First-principles data

formula; symmetry; method; remark; result; expt.
Ruddlesden-Popper distrontium titanate; -; rev-vdW-DF2; without LO-TO splitting; highest-frequency Γ mode without LO–TO splitting 550 cm-1; highest zone-centre phonon 578 cm⁻¹ (powder, Raman)
delafossite copper(I) chromite; -; rev-vdW-DF2; -; volume 11 Å^3/atom; volume 10.91 Å³/atom (diffraction)
orthorhombic strontium zirconium oxide; #62; DFT-PBEsol; -; calculated energy band gap 3.7 eV; -
tetragonal BaMn2P2; #139; r²SCAN0; -; "modulus of elasticity in shear (isotropic) 32.4 GPa; E_iso 81.0 GPa; effective isotropic Poisson ratio 0.249; elastic tensor component C11 128 GPa; elastic tensor component C12 13.5 GPa; elastic tensor component C13 28.1 GPa"; -
NaLiHSiB3O8; P21/c; rVV10; -; bulk elastic modulus 60 GPa; -
MAX-phase Ti2GaN; -; LAK; -; "modulus of elasticity in shear (isotropic) 122 GPa; E_iso 294 GPa; effective isotropic Poisson ratio 0.204; elastic tensor component C11 323 GPa; elastic tensor component C12 70.0 GPa; elastic tensor component C13 101 GPa"; -
scheelite SrWO4; I41/a; HSE06+D3; -; highest zone-center phonon frequency with LO-TO splitting 964 cm-1; -
marcasite-type ruthenium diantimonide; #58; hybrid DFT (HSE06); -; formation enthalpy -0.4 eV atom⁻¹; formation enthalpy -50.4 kJ/mol (give or take 0.016, by direct synthesis calorimetry)